Simulation summary

At the PBEsol level, monoclinic LaLuO$_8$Ta$_2$ (C2) ((100) in-plane biaxial strain of -2.4%) shows a CBM effective mass of 1.36 m_0. At the PBEsol level, chalcopyrite CuInSe2 (I-42d) (-1% biaxial strain in the (001) plane) shows a cell volume per atom of 24.0 Å3/atom. In the lab, unstrained CuInSe2 (I-42d) shows a volume of 24.30 Å³/atom (293 K, diffraction). At the r2SCAN level, tetragonal AsRbSe$_2$Sr$_3$ (P4/mmm) shows a density of electronic states g(E) within roughly 0.2 eV on either side of the Fermi level of 0.188 states/eV per atom. At the r2SCAN level, tetragonal Ba$_2$NbO$_6$Sc (P4/mmm) (+3% strain applied along the [110] axis) (remark: doubtful: two programs disagree under PBEsol) shows a hole conductivity effective mass (directional harmonic mean) of 1.672 m_0. According to r2SCAN, hexagonal ordered Mg$_{0.5}$Zn$_{0.5}$ (P$\bar{6}$m2) (remark: without LO-TO splitting) has an ω$_{max}$(Γ) of 262 1/cm. According to PBEsol, Ru3Ni5Ge2Si2 (P3m1) (+1.6% biaxial strain in the (0001) plane) has a lattice parameter a of 4.060 Å, a cell parameter along the c axis of 10.18 Å, a density of 9.120 g/cm3, a ⟨d$_{NN}$⟩ of 2.410 Å, a min. Ru–1NN distance of 2.397 Å and a maximum first-shell bond length around ruthenium of 2.881 Å. According to PET-OMAD-S (machine-learned potential), orthorhombic ordered Ti$_5$Ge$_{2.5}$Si$_{0.5}$ (Amm2) has an isotropic shear modulus μ (Hill approximation) of 71.34 GPa, a Young's modulus (Voigt–Reuss–Hill average) of 180.9 GPa, a Hill-averaged Poisson ratio of 0.268, a polycrystalline longitudinal sound velocity of 6.228 km s⁻¹, an isotropic aggregate V$_S$ of 3.506 km s⁻¹ and a Θ$_D$ (elastic) of 465.2 K. According to PW91, hexagonal CsLuS$_2$ (P6$_3$/mmc) ((0001) in-plane biaxial strain of +3%) has a cell volume per atom of 29.1 Å3/atom. At the LDA level, InGaSb2 (P3m1) (+4.5% shear strain between [11-20] and [1-100]) shows an elastic strain energy of 4.830 meV per atom and a shearing stress of 1.132 GPa. According to PBE, Rb2NaYF6 (Fm-3m) (on the lattice of Cs2NaYF6) has an isotropic shear modulus μ (Hill approximation) of 14.63 GPa, a Young's modulus (Voigt–Reuss–Hill average) of 36.27 GPa, an elastic modulus C$_{11}$ of 41.23 GPa, an elastic modulus C$_{12}$ of 14.22 GPa and an elastic modulus C$_{44}$ of 15.43 GPa. According to MACE-MPA-0 (machine-learned potential), rhombohedral BC$_2$V (R3m) has an E$_{form}$ of 0.35 eV per atom. According to WC, B2 TiRh (Pm-3m) has a density of electronic states g(E) within roughly 0.2 eV on either side of the Fermi level of 1.409 states/eV per atom and an average Fermi velocity of 3.494 10⁵ m/s. According to SevenNet-0 (machine-learned potential), tetragonal Br$_6$Cs$_2$HgPb (P4/mmm) has a bulk modulus B of 21 GPa. At the LDA level, VReS₂Se₂ (No. 156) (external pressure of 1.5 GPa) shows a density of electronic states g(E) within roughly 0.2 eV on either side of the Fermi level of 0.859 states/eV per atom. At the SevenNet-0 (machine-learned potential) level, monoclinic ordered Cd$_{0.75}$Hg$_{0.25}$Te (Pm) (+1.5% strain applied along the [010] axis) shows a cell volume per atom of 36.7 Å3/atom. According to PBE, cubic chromium metal (Cr) (I$\bar{4}$3m) has a magnetic moment of 0.00 μB/atom. At the r2SCAN level, trigonal Al$_6$CuPt$_2$ (P$\bar{3}$m1) shows a cell volume per atom of 16.7 Å3/atom. At the PBE+D3(BJ) level, hexagonal ordered Zr$_{0.5}$Ti$_{0.5}$S$_2$ (P$\bar{6}$m2) shows a cell volume per atom of 20.0 Å3/atom. According to PBE, rhombohedral AlGa$_5$N$_6$ (R3) (-1.6% strain applied along the [0001] axis) has a strain averaged over the two transverse directions of 0.310 %. At the PBEsol level, trigonal AsGa$_3$P$_2$ (P3m1) (applied [11$\bar{2}$0]–[0001] shear of +1.5%) shows a ⟨d$_{NN}$⟩ of 2.366 Å, a min. Ga–1NN distance of 2.351 Å and a maximum first-shell bond length around gallium of 2.446 Å. According to MACE-MPA-0 (machine-learned potential), monoclinic ordered Sn$_{0.5}$Si$_{0.5}$O$_2$ (P2$_1$) has an isotropic shear modulus μ (Hill approximation) of 29.37 GPa, a Young's modulus (Voigt–Reuss–Hill average) of 67.23 GPa, a Hill-averaged Poisson ratio of 0.144, a polycrystalline longitudinal sound velocity of 4.365 km s⁻¹, an isotropic aggregate V$_S$ of 2.814 km s⁻¹ and a Θ$_D$ (elastic) of 367.1 K. At the PET-OMAD-S (machine-learned potential) level, monoclinic MoO$_4$Zr (P2$_1$) (+3% strain applied along the [001] axis) shows a cell volume per atom of 10.9 Å3/atom. At the PBE level, Fe₁₀Mo₂Er (No. 71) shows an E$_{form}$ of -0.02 eV per atom. At the r2SCAN level, rhombohedral ordered Al$_{0.6}$Ga$_{0.4}$P$_{0.6}$Sb$_{0.4}$ (R3m) shows a calculated electronic band gap of 0.27 eV.